1. Ba₃B₂Te₆ [R-3c, no. 167]: DFT-r2SCAN V/N 37.5 A^3/atom
2. NaAlGe₃O₈ [R-3m, no. 166]: DFT-HSE06 V/N 10.5 A^3/atom
3. PtHfIrO₆ [P312, no. 149]: DFT-r2SCAN V/N 11.2 A^3/atom
4. Sc₂Zr₂Ta₇C₉ [R-3m, no. 166]: DFT-r2SCAN V/N 12.5 A^3/atom
5. defect chalcopyrite ZnAl₂Se₄: DFT-r2SCAN V/N 24.2 A^3/atom; vs measured: volume 23.58 Å³/atom (diffraction)
6. LaAl₃ [Cmcm, no. 63]: DFT-r2SCAN V/N 22.6 A^3/atom
7. Ni₂Pd₆B [Pmmm, no. 47]: DFT-PBEsol V/N 13.0 A^3/atom
8. Mn2MoF7 [Cc]: r2SCAN+U V/N 13.5 A^3/atom
9. CrAgAl₂ [P4/nmm, no. 129]: DFT-r2SCAN V/N 14.9 A^3/atom
10. FeNi₂ [Immm, no. 71]: DFT-r2SCAN V/N 10.9 A^3/atom
11. ThFe6Ni6 [P4/nmm]: DFT-r2SCAN V/N 12.8 A^3/atom
12. Fe₇Si [Pm-3, no. 200]: DFT-r2SCAN V/N 11.8 A^3/atom
13. GaAl3O6 [P-1]: r2SCAN+rVV10 V/N 9.5 A^3/atom
14. ScTiSbO₆ [P-31c, no. 163]: r2SCAN+rVV10 V/N 11.3 A^3/atom
15. ScFe₂P [Fm-3m, no. 225]: DFT-r2SCAN V/N 11.6 A^3/atom
16. BiAs [Pnma, no. 62], without spin polarization: r2SCAN+rVV10 V/N 27.4 A^3/atom
17. Mo₂Fe₃Si [P4₃32, no. 212]: DFT-r2SCAN V/N 12.8 A^3/atom
18. Cu₃InO₆ [Cmmm, no. 65]: r2SCAN+U V/N 10.4 A^3/atom
19. GeNbO [P2₁, no. 4]: DFT-r2SCAN V/N 14.2 A^3/atom
20. Ca₂MnTaO₆ [P2₁/c, no. 14]: DFT-r2SCAN V/N 11.6 A^3/atom
21. Pd₃InSi₄ [P2₁/m, no. 11]: DFT-r2SCAN V/N 17.2 A^3/atom
22. Cu₂ScO₄ [C2/c, no. 15]: r2SCAN+U V/N 9.9 A^3/atom
23. ordered KCrTe₁.₇₅Se₀.₂₅ [P3m1, no. 156]: r2SCAN+rVV10 V/N 28.4 A^3/atom
24. PtTiF₄ [Pmma, no. 51]: r2SCAN+U V/N 16.7 A^3/atom
25. ZnGeSiO₅ [C2/c, no. 15]: DFT-r2SCAN V/N 10.7 A^3/atom
26. Cs2SiF6 [Fm-3m]: DFT-r2SCAN V/N 19.5 A^3/atom; vs measured: volume 19.52 Å³/atom (diffraction)
27. MgPdInSb₃ [P3m1, no. 156]: r2SCAN+rVV10 V/N 27.0 A^3/atom
28. Y2WN4 [P21/c]: DFT-r2SCAN V/N 14.1 A^3/atom
29. Sc2GeSb2S8 [C2/m]: HSE06+D3 V/N 23.2 A^3/atom
30. Mg₂ZrO₄ [P4₁22, no. 91]: DFT-r2SCAN V/N 11.8 A^3/atom
31. Mn₂MoO₆ [Pbcn, no. 60]: r2SCAN+U V/N 10.6 A^3/atom
32. beta-Ti₂Se: DFT-r2SCAN V/N 16.2 A^3/atom; vs measured: Ti2Se (Pnnm): volume 16.46 Å³/atom (diffraction)